Computed values

[DFT (r2SCAN)] SnPbAuI7 (P1): atomic volume = 40.8 Å³/atom
[Tersoff (force field)] SiO2 (C2), ε_biax = -2.4% in the (010) plane (remark: without LO-TO splitting): top zone-centre optical mode = 1268 cm⁻¹ [experimental value: unstrained SiO2 (P42/mnm): highest zone-centre phonon 966.2 cm⁻¹ (Raman)]
[optB88-vdW] iridium silicide (IrSi) (Pnma), at the lattice parameters of NiSi: N(E) within ~0.4 eV of EF = 0.455 states/eV per atom
[MACE-MPA-0 (machine-learned potential)] Na2InSbBr6 (R3): formation energy = -1.17 eV per atom